hexagonal AlCsI4 (P63mc)
functional: HSE06 hybrid DFT
calculated band-gap energy: 4.3 eV

tetragonal Be2IrTbSi (I4mm)
functional: DFT (PBE)
average volume per atom: 15 Å³ per atom

cubic Al3LiSb2Te2 (F-43m)
functional: HSE06 hybrid DFT
calculated band-gap energy: 1.3 eV

tetragonal RuMnSrP2 (P4/mmm)
functional: r2SCAN meta-GGA
average volume per atom: 19 Å³ per atom

scheelite-type WPbO4
functional: r2SCAN meta-GGA
static εr: 24
observed: static permittivity = 21.4 (ceramic, microwave frequency)

tetragonal MgAg2SiSe4 (I-42m)
functional: r²SCAN+rVV10
net spin moment: 0.0 Bohr magnetons per atom

orthorhombic BeTi2P (Pmn21)
functional: r2SCAN meta-GGA
K0: 160 GPa

Si
functional: r2SCAN meta-GGA
net spin moment: 0.0 Bohr magnetons per atom

monoclinic CuOHF (P21/c)
functional: r²SCAN+rVV10
current spin polarization P (maximized over direction): 0.0 %
maximum altermagnetic spin splitting: 0.00 eV
average altermagnetic (AM) splitting of opposite-spin bands: 0.000 eV
altermagnetic (AM) stabilisation energy ΔE = min(E_non-AM) − min(EAM): -0.6 meV per magnetic atom

tetragonal MnYGe (P4/nmm)
functional: r2SCAN meta-GGA
calculated band-gap energy: 0.0 eV

AlNbCl8 (Cmcm)
functional: r²SCAN+D4
enthalpy of formation: -1.7 eV atom⁻¹

tetragonal ordered SrHg0.5Cd0.5 (P4/mmm)
functional: r2SCAN meta-GGA
density: 6.32 g/cc
energy above the lowest-energy combination of other phases: 0 meV atom⁻¹
cohesive energy Ec: 1.74 eV atom⁻¹
total density of states (TDOS) at EF: 0.64 per eV per atom

Pt2Al3 (P-3m1)
functional: DFT (PBE)
net spin moment: 0.0 Bohr magnetons per atom

NaLiB2O4 (P21)
functional: r2SCAN meta-GGA
average volume per atom: 10 Å³ per atom

trigonal VTiCs2Cl6 (P-3m1)
functional: r²SCAN+rVV10
enthalpy of formation: -2.1 eV atom⁻¹

Fe3Co (P4/mmm)
functional: r2SCAN meta-GGA
net spin moment: 2.4 Bohr magnetons per atom
observed: Fe3Co (phase not stated): saturation moment per atom = 2.5 μB (approximate peak value of Fe-Co alloys near this composition)

tetragonal VBa2Si2O7Br (P4bm)
functional: r²SCAN+U
shear modulus μ: 55 GPa
elastic modulus (E): 140 GPa

orthorhombic CdBa2As2 (Cmc21)
functional: HSE06 hybrid DFT
calculated smallest valence-to-conduction band separation at the same k-point: 1.07 eV

LiV4O5 (C2/m)
functional: r2SCAN meta-GGA
average volume per atom: 9 Å³ per atom

cubic NaSbO3 (Fd-3m)
functional: r2SCAN meta-GGA
density: 4.74 g/cc
energy above the lowest-energy combination of other phases: 40 meV atom⁻¹
cohesive energy Ec: 4.18 eV atom⁻¹
observed: NaSbO3 (brizziite, R-3): density = 4.95 g/cm³ (calculated from X-ray cell)

rhombohedral CuY2Br (R-3m)
functional: r2SCAN meta-GGA
density: 5.26 g/cc
energy above the lowest-energy combination of other phases: 106 meV atom⁻¹
cohesive energy Ec: 4.12 eV atom⁻¹
total density of states (TDOS) at EF: 0.81 per eV per atom

Cs2SO4 (P-3m1)
functional: DFT (PBE)
average volume per atom: 23 Å³ per atom
observed: Cs2SO4 (Pnma): volume = 20.00 Å³/atom (diffraction)

orthorhombic ordered CsGa0.5Al0.5H2 (Pmma)
functional: the Wannier-Mott model (on r²SCAN's masses and permittivity)
remark: by the Wannier-Mott model
calculated Eb of the optical-gap exciton: 0.11 eV

trigonal TiCr2MnS6 (P-31m)
functional: r²SCAN+rVV10
enthalpy of formation: -1.2 eV atom⁻¹

orthorhombic ordered Hg0.8Cd0.2O (Ama2)
functional: r²SCAN+rVV10
density: 10.62 g/cc
energy above the lowest-energy combination of other phases: 19 meV atom⁻¹
cohesive energy Ec: 2.46 eV atom⁻¹

Cs2Ag2TiTe4 (C222)
functional: DFT (PBE)
average volume per atom: 37 Å³ per atom

trigonal PdCoLiF6 (P-31c)
functional: r2SCAN meta-GGA
net spin moment: 0.0 Bohr magnetons per atom

tetragonal YLiF4
functional: HSE06 hybrid DFT
calculated smallest valence-to-conduction band separation at the same k-point: 10.34 eV
observed: band gap = 10.3 eV (scheelite, single crystal)

monoclinic TiCl3 (C2/c)
functional: r²SCAN+U+rVV10
max. atomic moment: 0.85 Bohr magnetons
magnetisation μ0M: 0.13 T
E(lowest non-FM order) − E(FM): 4 meV per magnetic atom

cubic MnRb2Cl6 (Fm-3m)
functional: r²SCAN+U
calculated smallest valence-to-conduction band separation at the same k-point: 1.19 eV

AgPbF6 (P-1)
functional: HSE06 hybrid DFT
calculated smallest valence-to-conduction band separation at the same k-point: 2.77 eV
density: 5.14 g/cc
energy above the lowest-energy combination of other phases: -28 meV atom⁻¹

orthorhombic Pt2FeAgO6 (Cmmm)
functional: r²SCAN+U
net spin moment: 0.3 Bohr magnetons per atom